First-principles data

TaIr [Pmma], (001) surface, 14.4 Å film by HSE06 -> calculated band gap 0.00 eV
InAgSr [P-62m] by PBEsol -> calculated band gap 0.00 eV
(110) Ga2ScLa surface [Fm-3m], 12.5 Å film by HISS -> calculated band gap 0.00 eV
CdGePAs [I2_12_12_1] by r²SCANh -> calculated band gap 1.15 eV
Zn6RuFe [Cmcm] by GAM (remark: not the ground state) -> calculated band gap 0.00 eV
(110) Co4RuZr5 surface [P4/mmm], 9.0 Å film by HSEsol -> calculated band gap 0.00 eV
(010) CoBa2N2 surface [C2/m], 5.6 Å film by PBEsol -> calculated band gap 0.00 eV
ordered CaZn0.5Cd0.5As [P2/m] by HSE06 -> calculated band gap 1.03 eV
(11-20) Ga4YbMg surface [P-6m2], 6.5 Å film by HSE12s -> calculated band gap 0.00 eV
(010) SnCu2Ca2 surface [C2/c], 5.6 Å film by r2SCAN -> calculated band gap 0.00 eV
(010) In2TeMoO8 surface [Cmmm], 3.5 Å film by r2SCAN (remark: doubtful: the cell's symmetry or starting geometry may have kept it from a lower structure) -> calculated band gap 0.00 eV
(10-10) hexagonal SnNi3 surface, 4.5 Å film by HSE03 -> calculated band gap 0.00 eV [measured: bulk SnNi3 (P63/mmc): band gap 0 eV (a metal, no gap)]
(100) Fe2LuSi2 surface [I4/mmm], 3.9 Å film by PBEsol+DMFT -> calculated band gap 0.00 eV
SnGa2Co2 [P-3m1] by r2SCAN -> calculated band gap 0.00 eV
(100) Co2BaSi2 surface [I4/mmm], 7.8 Å film by HSE06 -> calculated band gap 0.00 eV
K2TlVSe4 [I-42m], (100) surface, 7.8 Å film by r2SCAN -> calculated band gap 1.66 eV
RhCrTi2 [P4/mmm] by HSE12 -> calculated band gap 0.00 eV
(110) ordered Sr0.5Ca1.5Zn surface [P4/mmm], 10.5 Å film by r²SCAN+D3(BJ)-ATM -> calculated band gap 0.00 eV
(100) NiV8 surface [I4/mmm], 17.4 Å film by HSE06 -> calculated band gap 0.00 eV
ordered InSe0.5S0.5 [Imm2], isolated sheet, 2 layers by HSE06+D3(BJ) -> calculated band gap 2.05 eV
TaO [Pm-3m] by HSE06 -> calculated band gap 0.00 eV
(10-10) Zn3S2Te surface [P6_3mc], 3.4 Å film by PBEsol -> calculated band gap 1.14 eV
(010) GdSr2O4 surface [Pbam], 5.0 Å film by HSE06 (remark: doubtful) -> calculated band gap 0.86 eV
(001) Rb4OBr2 surface [I4/mmm], 8.5 Å film by LDA -> calculated band gap 0.96 eV
ordered Sn0.5Si2.5N4 [F-43m] by QSGW -> calculated band gap 5.32 eV
ordered Mo0.75W0.25Rh2 [Cm] by HSE06 -> calculated band gap 0.00 eV
CrCsTe2 [C2/m] by r²SCAN+rVV10 -> calculated band gap 0.56 eV
CuRbCs4Sb2 [R-3m] by revM06 -> calculated band gap 2.30 eV
Bi4Sb2Se9 [P-1] by HSE12 -> calculated band gap 0.91 eV
(11-20) CuAg3 surface [P-6m2], 8.4 Å film by HSEsol -> calculated band gap 0.00 eV
(0001) AgPd3 surface [P6_3/mmc], 9.1 Å film by vdW-DF-cx -> calculated band gap 0.00 eV
Ba2ZnAl2 [Immm], (010) surface, 13.7 Å film by HISS+SOC -> calculated band gap 0.00 eV